DFT results

## CsBi(CO3)2 [P-1]
HSE06 with spin-orbit coupling results
valley splitting of the valence edge in HSE06: 0.000 meV
share of Rashba's pattern in the conduction edge's spins in HSE06: 0.00 %
share of Rashba's pattern in the valence edge's spins in HSE06: 0.00 %

## PbY4Si3O13 [P63, no. 173], temperature: 300
Boltzmann equation in PET-MAD, on a structure that the potential relaxed and DFT didn't results
mean lattice thermal conductivity at 300 K by the Boltzmann equation in a learned potential: 1.20 W/(m K)
lattice thermal conductivity in its best direction at 300 K by the Boltzmann equation in a learned potential: 1.51 W/(m K)
lattice thermal conductivity in its worst direction at 300 K by the Boltzmann equation in a learned potential: 1.04 W/(m K)
ratio of the best direction's lattice thermal conductivity to the worst's at 300 K by the Boltzmann equation in a learned potential: 1.46
mean lattice thermal conductivity with one isotope of each element at 300 K by the Boltzmann equation in a learned potential: 1.20 W/(m K)
mean width of the phonons, as a share of their frequency, at 300 K by the Boltzmann equation in a learned potential: 4.30 %

## Rb2TiMo3O12 [C2], (100) surface
r2SCAN results
surface energy: 0.12 J/m2

## LiBiS2(10-14) surface [R-3m, no. 166]
r2SCAN results
surface energy: 0.27 J/m2

## Ge2SeS [P21/m]
optB86b-vdW results
formation energy: -0.29 eV/atom

## Y4Mg3In14Sn3N24 [P3, no. 143]
r2SCAN results
formation energy: -0.46 eV/atom

## Mg4Ti3O10 [P-1]
r2SCAN results
net magnetic moment: 0.00 μB/atom

## Cu3GeTa2NbO11 [C2/c, no. 15]
r2SCAN+U results
shear modulus: 58 GPa
Young's modulus: 160 GPa

## Ni2GaAl [P-6m2, no. 187]
r2SCAN results
volume: 13.8 Å³/atom

## LiMoN2 [P63/mmc, no. 194]
r2SCAN results
calculated band gap: 0.00 eV

## Ba3MoN4 [P-421c], (101) surface
r2SCAN results
remark: perhaps lowered by a distortion
surface energy: 0.72 J/m2

## Cs7Cu7O12(O2)2 [Cmcm, no. 63]
r2SCAN+U results
formation energy: -1.01 eV/atom

## PtTe [R-3m]
r2SCAN results
volume: 23.8 Å³/atom
experiment: volume = 22.65 Å³/atom (diffraction)

## MgAuSb [F-43m, no. 216]
r2SCAN+rVV10 results
volume: 22.4 Å³/atom

## Ge3N4 [P63/m, no. 176], temperature: 300
Boltzmann equation in PET-MAD, on a structure that the potential relaxed and DFT didn't results
mean lattice thermal conductivity at 300 K by the Boltzmann equation in a learned potential: 55.92 W/(m K)
lattice thermal conductivity in its best direction at 300 K by the Boltzmann equation in a learned potential: 100.94 W/(m K)
lattice thermal conductivity in its worst direction at 300 K by the Boltzmann equation in a learned potential: 33.41 W/(m K)
ratio of the best direction's lattice thermal conductivity to the worst's at 300 K by the Boltzmann equation in a learned potential: 3.02
mean lattice thermal conductivity with one isotope of each element at 300 K by the Boltzmann equation in a learned potential: 65.04 W/(m K)
mean width of the phonons, as a share of their frequency, at 300 K by the Boltzmann equation in a learned potential: 0.23 %

## IrAlSi6(10-17) surface [R-3m, no. 166]
r2SCAN results
work function: 4.72 eV

## Cs2Cr2Te3 [P-1, no. 2]
r2SCAN results
formation energy: -0.74 eV/atom

## CdGa4As4S(11-23) surface [R3m, no. 160]
r2SCAN results
remark: may be polar
surface energy: 0.81 J/m2

## YAgTe2 [P-421m], temperature: 600, bands: hse06, carriers: holes, doping: 19
strained cells' stresses (r2SCAN+rVV10) results
longitudinal modulus, as AMSET was given it: 78 GPa

## YAsO4 [P21/c, no. 14]
r2SCAN results
shear modulus: 55 GPa
Young's modulus: 144 GPa

## Cu4CoTa3O12 [R3, no. 146]
r2SCAN+U results
shear modulus: 87.7 GPa
Young's modulus: 228 GPa

## NiPtS2(111) surface [Pmna, no. 53], no spin
r2SCAN results
ionization energy: 5.42 eV

## Pb2HfGeO6 [R3m]
r2SCAN results
remark: with spin-orbit coupling
energy above competing phases: 68 meV/atom

## AuGe5Te4 [R-3m, no. 166], start: r²SCAN
G₀W₀@r2SCAN results
lifetime of electrons at 2 eV by G0W0: 11.7 fs
inelastic mean free path of electrons at 2 eV by G0W0: 10.7 nm
lifetime of holes at 2 eV by G0W0: 8.9 fs
inelastic mean free path of holes at 2 eV by G0W0: 6.2 nm
inelastic mean free path of electrons at 5 eV by G0W0: 1.8 nm

## Ba3Lu4O9 [R3, no. 146]
HSE06 results
calculated band gap: 5.00 eV
experiment: band gap = 5.64 eV (powder, diffuse reflectance)

## Mn2FeC(101) surface [P21/c, no. 14]
r2SCAN results
surface energy: 1.81 J/m2

## CaCu4N2 [P42/mnm, no. 136]
r2SCAN results
spin polarisation of the current, negative for the minority spin: 0.00 %
lowest plasma frequency of any direction: 2.16 eV
highest plasma frequency of any direction: 3.92 eV
resistivity times mean free path: 19.5 10⁻¹⁶ Ω m²
resistivity times mean free path, along the best axis: 10.2 10⁻¹⁶ Ω m²
resistivity times mean free path, along the worst axis: 35.7 10⁻¹⁶ Ω m²

## Sr3CaSc3In4GaO16 [Pm]
HSE06 results
calculated band gap: 4.50 eV

## Cd4SeS3 [P-4m2, no. 115]
r2SCAN+rVV10 results
density: 5.02 g/cm³
energy above competing phases: 5 meV/atom
cohesive energy: 2.92 eV/atom

## SrCa3Al3Si5 [P3m1, no. 156]
r2SCAN results
spread of the superconducting gap over the Fermi surface in r2SCAN: 90 %
coherence length without defects in r2SCAN: 204 nm
London penetration depth without defects in r2SCAN: 79 nm
product of λ and the phonons' mean square energy in r2SCAN: 251 meV²
logarithmic mean energy of the phonons that couple in r2SCAN: 14.8 meV

## Na2In2Bi2Sb5As [P21/m, no. 11], temperature: 600, bands: hse06, carriers: electrons, doping: 19
r2SCAN's bands fitted to HSE06's (with spin-orbit coupling) results
band gap of the bands used, in HSE06 with spin-orbit coupling: 0.47 eV

## AgAlP2Se6 [P-31c]
HSE06 results
volume: 26.5 Å³/atom